First-principles data

HgMg2S2Te (P3m1, no. 156), -0.5% uniaxial strain parallel to [0001] by HSE06 → calculated energy gap 0.4 eV
C3Te8 (P-1, no. 2), pressurized to 1 GPa by r²SCAN+D3(BJ) → calculated energy gap 0.3 eV
KSeO4 (P-1), +1.5% uniaxial strain along [100] by DSH → calculated energy gap 9.1 eV
InVO4 (I4_1/a, no. 88), +1.5% shear deformation between [100] and [001] by B1WC → calculated energy gap 3.0 eV
C5H8S3 (C2/c, no. 15) by revM06 → calculated energy gap 5.0 eV
Cu4Ni2SiGeO10 (Cm), +1.5% uniaxial strain along [001] by PBEsol+DMFT → calculated energy gap 3.3 eV
SO3 (P2_1/c, no. 14), +4.5% shear deformation between [001] and [010] by HSE06+D3(BJ) → calculated energy gap 7.5 eV
CoPt2Ni3Si6 (P4mm, no. 99) by M06-SX → calculated energy gap 0.0 eV
MoSe2 (P-6m2), at 0.5 GPa by DD-RSH-CAM → calculated energy gap 1.8 eV [measured: MoSe2 (P-6m2): optical gap 1.54 eV (film, 1 layer, room-temperature photoluminescence)]
MgTiO3 (Cmcm, no. 63), in the unit cell of MgSiO3 by PBEsol → calculated energy gap 1.5 eV [measured: unstrained MgTiO3 (R-3): band gap 3.7 eV (298 K)]
LaCoAs (I4_1md, no. 109) by HSE06 (remark: doubtful: a missing or small moment may come from starting with too little spin, or none) → calculated energy gap 0.0 eV
Pd10AlGaAs2 (I4/mmm, no. 139) by PBEsol+DMFT → calculated energy gap 0.0 eV
Sb4Al3PAs6 (R3m, no. 160) by r²SCAN-L → calculated energy gap 0.0 eV
Sc4ZrO (C2/c, no. 15) by vdW-DF2 → calculated energy gap 0.0 eV
WTiS4 (P-6m2, no. 187) by HSE12s → calculated energy gap 0.0 eV
C (R-3m, no. 166) by HSE06 → calculated energy gap 0.0 eV [measured: C (diamond, Fd-3m): band gap 5.4 eV (0 K)]
HfPt2Al (Fm-3m) by HSE12s → calculated energy gap 0.0 eV
MnP-type MoAs by PBEsol → calculated energy gap 0.0 eV
Sr2CdGeN (P21/m) by PBEsol → calculated energy gap 0.0 eV
C16H8F6O6S2 (P-1, no. 2) by DD-r²SCANH → calculated energy gap 4.2 eV
RhAuCd2In2 (P4/mmm) by r2SCAN → calculated energy gap 0.0 eV
Ca2RuCoSn4 (Amm2, no. 38), +0.5% biaxial strain parallel to (001) by HISS+SOC → calculated energy gap 0.0 eV
Ba2AgLiTe2F2 (P-4m2) by r2SCAN → calculated energy gap 2.5 eV
Au2TaSe (R-3m, no. 166) by HSE06 → calculated energy gap 0.0 eV
NpCu4Al8 (I4/mmm, no. 139) by HSE06 → calculated energy gap 0.0 eV
CePt4In (F-43m), -1% biaxial strain in the (001) plane by r2SCAN → calculated energy gap 0.0 eV [measured: unstrained CePt4In (cubic, F-43m): band gap 0 eV (a metal, no gap)]
Mg5HgSSe5 (R3, no. 146) by HSE06 → calculated energy gap 2.8 eV
Sr2Pt (R-3m, no. 166) by PBEsol+SOC → calculated energy gap 0.0 eV
CaYPd5AsP (P4mm, no. 99) by PBEsol → calculated energy gap 0.0 eV
C4H5N3Se5 (P-1, no. 2) by r²SCAN0 → calculated energy gap 2.6 eV
As2S3 (Pnma, no. 62) by PBE0 → calculated energy gap 2.5 eV [measured: As2S3 (amorphous): optical gap 2.35 eV]
Pt4Ni3Sn (I4/mmm, no. 139), non-spin-polarized by HSE06 → calculated energy gap 0.0 eV